First-principles data

Q: What does PBE+D3(BJ) give for MoSTe (P3m1, trigonal) (ε_biax = +1% in the (0001) plane)?
A: The lattice constant a is 3.353 Å, the lattice constant c is 25.62 Å, the density is 6.807 g/cm³, the mean distance to the nearest neighbour is 2.545 Å, the shortest distance from S to its first shell of neighbours is 2.421 Å and the longest distance from S to its first shell of neighbours is 2.447 Å.

Q: What does PBEsol give for α-silver aluminum oxide (-3.6% strain applied along the [0001] axis)?
A: The uniaxial stress, positive in tension is -18.40 GPa.

Q: What does SCAN give for MgSnO2 (Amm2, orthorhombic)?
A: The mean electron effective mass is 0.24 electron masses.

Q: What does vdW-DF-cx give for cubic tungsten(VI) oxide (-1.5% strain applied along the [001] axis)?
A: The volume is 13.7 Å³ per atom.
Experiment gives unstrained WO3 (P21/c) a volume of 13.22 Å³/atom (diffraction).

Task: estimate the LDA result for Pb3MgSnS5 (I4mm, tetragonal) (ε_biax = +3% in the (100) plane).
Answer: energy relative to the unstrained cell 13.40 meV/atom and mean in-plane stress, positive in tension 2.867 GPa

Q: What does HSE06@PBE give for cristobalite-type boron phosphate (I-4, tetragonal) (+1% strain applied along the [100] axis)?
A: The calculated band gap is 9.53 eV.

Q: What does MACE-MPA-0 (machine-learned potential) give for Ge4SSe2Te (Pm, monoclinic) (Pm chemical order, 22% hetero-pairs) (remark: doubtful: it includes the strain energy of another functional's geometry)?
A: The energy relative to the Pm order with 44% unlike pairs is 3.778 meV/atom.

Task: estimate the PBE+U result for CrSb3Fe2O9 (C2/m, monoclinic).
Answer: net magnetic moment 0.00 μB per atom

Q: What does LDA give for Ba2SrCaTi4O12 (I4/mmm, tetragonal) ((110) in-plane biaxial strain of +2%, no out-of-plane cell relaxation) (remark: doubtful)?
A: The energy relative to the unstrained cell is 12.86 meV/atom.

Task: estimate the rVV10 result for TaSn4S10 (P-3m1, trigonal) (+1.6% strain applied along the [1-100] axis).
Answer: volume 23.0 Å³ per atom

Task: estimate the PBEsol result for a two-dimensional structure of WMoS4 (in-plane ε_xx = ε_yy = +0.75%).
Answer: lowest optical phonon at the zone centre (negative if imaginary) 142.1 cm⁻¹

Task: estimate the PBEsol result for cobalt aluminide (P2_13, cubic) (sheared by +1.2% between the [110] and [001] axes).
Answer: mean distance to the nearest neighbour 2.360 Å, shortest distance from Al to its first shell of neighbours 2.353 Å and longest distance from Al to its first shell of neighbours 2.830 Å

Q: What does PBEsol give for orthorhombic barium hydride?
A: The static dielectric constant is 10.5.

Q: What does PBE+U give for Tl2Co2O3 (P43212)?
A: The largest spin moment on one atom is 2.620 μB.

Q: What does PBEsol give for LuRhCo (Imma, orthorhombic) (ε_biax = -3% in the (001) plane)?
A: The lattice constant a is 4.727 Å, the lattice constant b is 5.102 Å, the lattice constant c is 7.415 Å, the density is 12.51 g/cm³, the mean distance to the nearest neighbour is 2.579 Å and the shortest distance from Rh to its first shell of neighbours is 2.542 Å.

Task: estimate the PBE+D3(BJ) result for In2SeS (P-6m2, hexagonal) (under 0.5 GPa).
Answer: lattice constant a 3.952 Å, lattice constant c 16.16 Å, density 5.174 g/cm³, mean distance to the nearest neighbour 2.595 Å, shortest distance from Se to its first shell of neighbours 2.639 Å and longest distance from Se to its first shell of neighbours 2.639 Å